Simulation summary

When Cs2Mg2S4Sr [C2/m, #12] is calculated with PBEsol0, the calculated band gap is 4.31 eV.

When ZrFeRhGa [F-43m] (at 9 GPa) is calculated with r2SCAN meta-GGA, the lattice constant a is 6.065 Å, the density is 9.517 g/cm³, the mean distance to the nearest neighbour is 2.626 Å, the shortest distance from Fe to its first shell of neighbours is 2.626 Å, the longest distance from Fe to its first shell of neighbours is 2.626 Å and the change in volume is -4.165 %.

When As4Li6LuY [C2/m, #12] is calculated with HSE06 hybrid DFT, the lowest optical phonon at the zone centre (negative if imaginary) is 86.34 cm⁻¹.

We ran DFT (PBEsol) on 15R-SZn (-1.5% strain applied along the [1-100] axis) (remark: without LO-TO splitting) and found that its top optical phonon is 340 cm⁻¹. Experiment gives unstrained SZn (F-43m) a highest zone-centre phonon of 277.5 cm⁻¹ (16 K, Raman scattering).

We ran PET-OMAD-S (machine-learned potential) on Ag2CdSe3SiTe [Cm, #8] (remark: without LO-TO splitting) and found that its top optical phonon is 391 cm⁻¹.

We ran r2SCAN+rVV10 on Ag2I6Te [P-31m, #162] and found that its calculated band gap is 1.21 eV.

We ran r2SCAN meta-GGA on GeRhZr2 [P2_1/m, #11] (remark: without LO-TO splitting) and found that its top optical phonon is 222 cm⁻¹.

When Au [Fm-3m] (+2% uniaxial strain along [110]) is calculated with r2SCAN meta-GGA, the resistivity at 300 K is 2.9 μΩ cm. In experiments on unstrained Au (Fm-3m), the resistivity is 2.3 μΩ cm (bonding wire).